Calculated properties

crystal & space group & system & theory & remark & static ε$_r$ & experimental value \\
\hline
wurtzite cadmium(II) sulfide & No. 186 & (0001) in-plane biaxial strain of +1.2% & GGA-PBEsol & doubtful & 9.8 & unstrained CdS (P63mc): static permittivity = 9.02 (300 K, for shear acoustic mode) \\
ZrSiC$_2$ & No. 160 & uniaxial strain ∥ [0001]: +2.25% & r²SCAN & doubtful & 18.8 & - \\
caesium chloride & No. 194 & - & GGA-PBEsol & - & 4.4 & CsCl (Pm-3m): static permittivity = 7.2 (infrared reflectivity oscillator fit) \\
wurtzite aluminium nitride & - & (0001) in-plane biaxial strain of +1.2% & r²SCAN & - & 8.4 & unstrained AlN (wurtzite, P63mc): static permittivity = 8.5 (approximate) \\
tin(IV) oxide & No. 122 & - & GGA-PBEsol & - & 5.9 & SnO2 (cassiterite, P42/mnm): static permittivity = 14 (natural mineral, dielectric-liquid separation method) \\
perovskite potassium tantalum oxide & - & - & GGA-PBEsol & - & 472.4 & static permittivity = 239 (cubic, 300 K) \\
cadmium dichloride & No. 166 & (0001) in-plane biaxial strain of -1% & PBE+D3(BJ) & - & 6.9 & - \\
calcium metavanadate & No. 12 & pressurized to 3 GPa & GGA-PBE & - & 12.9 & CaV2O6 (C2/m) at ambient pressure: static permittivity = 10.2 (ceramic, microwave frequency) \\
ordered Mg$_{0.5}$Cd$_{0.5}$Te & No. 122 & - & GGA-PBEsol & - & 9.5 & - \\
orthorhombic magnesium silicon nitride & - & (010) in-plane biaxial strain of -1.2% & GGA-PBEsol & - & 8.8 & unstrained MgSiN2 (Pna21): static permittivity = 9.5 (powder) \\
InAlPAs & No. 25 & sheared by +3% between the [100] and [001] axes & GGA-PBEsol & doubtful & 13.2 & - \\
HgO & P3221 & - & PBE+D3(BJ) & doubtful & 12.1 & HgO (Pnma): static permittivity = 12.6 (298 K, red form, at 100 kHz) \\
rock-salt potassium fluoride & - & (111) in-plane biaxial strain of +1.2% & GGA-PBE & - & 6.7 & unstrained KF (Fm-3m): static permittivity = 5.5 (table mostly at 300 K) \\
In$_2$AlGaO$_6$ & No. 146 & - & GGA-PBE & - & 14.9 & - \\
rock-salt rubidium chloride & - & - & GGA-PBE & - & 5.7 & static permittivity = 4.92 (298 K) \\
TeSO$_6$ & No. 148 & pressurized to 3 GPa & GGA-PBEsol & - & 20.2 & - \\
ordered LiCl$_{0.5}$Br$_{0.5}$ & No. 166 & sheared by +1.5% between the [1$\bar{1}$00] and [0001] axes & GGA-PBE & - & 17.5 & - \\
wurtzite cuprous iodide & No. 186 & uniaxial strain ∥ [0001]: -0.8% & GGA-PBE & doubtful & 7.6 & unstrained CuI (phase not stated): static permittivity = 6.5 (4 K) \\
rock-salt NaCl & No. 225 & - & GGA-PBEsol & - & 6.0 & static permittivity = 6 (rock salt) \\
LiCuS & No. 194 & (0001) in-plane biaxial strain of +1% & GGA-PBE & doubtful & 44.6 & - \\
cubic rubidium trifluorocadmate & - & sheared by +0.75% between the [001] and [110] axes & GGA-PBEsol & - & 17.6 & - \\
Al3P2As & P3m1 & - & GGA-PBE & - & 10.8 & - \\
ordered Mg$_{0.5}$Zn$_{0.5}$Te & No. 156 & - & GGA-PBEsol & doubtful & 9.8 & - \\
GaAl$_2$N$_3$ & No. 156 & biaxially strained by +2% in the (11$\bar{2}$0) plane, cell otherwise fixed & GGA-PBEsol & - & 9.5 & - \\